Calculations on fluorite-type PtSn<sub>2</sub> in Fm-3m with PBEsol yield a lattice parameter a of 6.458 Å, a theoretical density of 10.67 g cm⁻³, a mean nearest-neighbour (NN) spacing of 2.796 Å, a shortest Pt–neighbor distance in the first coordination shell of 2.796 Å and a maximum distance from Pt to its first-shell neighbors of 2.796 Å. In experiments on it, a = 6.425 Å (fluorite type). With PBEsol, we obtain for Rb<sub>2</sub>PbCl<sub>6</sub> in Fm-3m a ν<sub>VRH</sub> of 0.286, a longitudinal acoustic velocity (polycrystalline average) of 2.419 km/s, a speed of sound (shear waves, polycrystal) of 1.324 km/s and an elastic-constant Debye temperature T<sub>D</sub> of 142.4 K. With PBE, we obtain for GaCu<sub>2</sub> in I4/mmm (constrained to the ScCu<sub>2</sub> lattice) an electronic DOS in a window of about ±0.2 eV centered on the Fermi energy of 0.326 states/eV per atom and a mean Fermi velocity ⟨v<sub>F</sub>⟩ of 10.01 10⁵ m/s. Calculations on TiVCN in P3m1 with PBE yield a basal-plane ρλ of 24.68 10⁻¹⁶ Ω m² and a ρ<sub>0λ</sub> along c of 12.27 10⁻¹⁶ Ω m². Calculations on GaP (biaxially strained by -0.8% in the (001) plane) with PBEsol yield an atomic volume of 19.9 Å3/atom. When unstrained GaP (F-43m) is measured, the volume is 20.24 Å³/atom (diffraction). Calculations on hcp Hf in P63/mmc with PBEsol yield a compression modulus of 115 GPa. In experiments on Hf (P63/mmc), the bulk modulus is 109 GPa. With r2SCAN, we obtain for rock-salt ScN in Fm-3m (biaxially strained by -2.4% in the (001) plane) an atomic volume of 11.0 Å3/atom. Experimentally, unstrained ScN (Fm-3m) has a volume of 10.94 Å³/atom (diffraction). With PBEsol on HSE06 bands + spin-orbit coupling, we obtain for BN in P-6m2 a mobility of holes parallel to the basal plane at room temperature of 136.1 cm2/V·s, a hole mobility parallel to c at room temperature of 8.659 cm2/V·s, an average hole mobility in the strained plane at room temperature of 136.1 cm2/V·s and a p-type carrier mobility at room temperature, perpendicular to the plane of applied strain of 8.659 cm2/V·s. Measurements on BN (cubic, F-43m) find a hole mobility of 500 cm²/(V s) (300 K, p-type, acceptor concentration 5e18 cm-3). With PBEsol, we obtain for B2 LaMg in Pm-3m a room-temperature resistivity of 41.1 uOhm cm. Calculations on cristobalite-type BAsO<sub>4</sub> with GW (G0W0 from PBE) yield a calculated minimum direct energy gap of 8.156 eV. With GW (G0W0 from PBE), we obtain for rock-salt PbTe in Fm-3m (biaxially strained by +0.5% in the (001) plane) a calculated E<sub>gap</sub> of 1.08 eV. Experiment gives unstrained PbTe (rock salt, Fm-3m) a band gap of 0.19 eV (4 K, earlier experiment). With PBE, we obtain for cubic perovskite caesium cadmium fluoride in Pm3̄m a calculated E<sub>gap</sub> of 3.37 eV. With r2SCAN, we obtain for wurtzite CdTe in P63mc (at 6 GPa) an atomic volume of 31.5 Å3/atom. As measured, CdTe (F-43m) at ambient pressure has a volume of 34.01 Å³/atom (diffraction). With PET-OMat-S (machine-learned potential), we obtain for LiPN<sub>2</sub> in I-42d (at 15 GPa) an orientation-averaged phonon thermal conductivity at room temperature of 68.65 W/m·K, a lattice contribution to the thermal conductivity normal to the c axis at room temperature of 65.64 W/m·K, a κ<sub>L</sub>,c(300 K) of 74.67 W/m·K and a κ<sub>l</sub>,avg (300 K, no isotope scattering) of 72.23 W/m·K. Calculations on TiCuCoAl in P4mm with PBE yield an electronic DOS in a window of about ±0.2 eV centered on the Fermi energy of 0.753 states/eV per atom and a mean Fermi velocity ⟨v<sub>F</sub>⟩ of 2.842 10⁵ m/s. With PBEsol, we obtain for Zn3HgS4 in P-43m a compression modulus of 74 GPa.